DFT results

formula; symmetry; system; method; remark; E_vac − E_F [eV]; experiment
WMo3Te8; -; isolated sheet; DFT-PBE; -; 4.53; -
niobium diselenide; P6_3/mmc; isolated sheet, 4 monolayers; PBE+D3(BJ); -; 5.56; NbSe2 (P63/mmc): work function 5.9 eV
AlB2-type HfB2; P6/mmm; (11-20) surface, 7.8 Å film; DFT-PBEsol; -; 4.32; HfB2 (P6/mmm): work function 3.54 eV (extrapolated to 0 K from linear high-temperature dependence)
Al2CdPt; P-3m1; (10-10) face, 3.6 Å thin film; DFT-PBE; -; 3.22; -
molybdenum mononitride; P6_3/mmc; (11-20) face, 4.2 Å thin film; DFT-PBE; -; 3.88; MoN (phase not stated): work function 5.33 eV (capacitor top electrode material)
NiSi2; Fm-3m; (111) surface, 6.2 Å film; DFT-PBEsol; -; 4.57; NiSi2 (Fm-3m): work function 5.03 eV
SnKAs; P6_3mc; (10-10) face, 14.2 Å thin film; DFT (r2SCAN); doubtful: the cells may differ in a second way, such as a distortion that only some of them made, so their differences needn't come from the stated change; 3.40; -
chromium; -; (111)-oriented film, thickness ≈ 7 Å; DFT-PBEsol; -; 4.28; -
AlCuTa2; Pmmm; (110) face, 9.3 Å thin film; DFT (LDA); -; 4.84; -
TaTiC2; R-3m; (11-20) face, 7.7 Å thin film; WC; -; 3.79; -
ε-dititanium nitride; -; (001) face, 7.5 Å thin film; DFT (r2SCAN); -; 3.14; -
Pd2LaSb2; P4/nmm; (100) face, 7.0 Å thin film; DFT-PBE; -; 4.07; -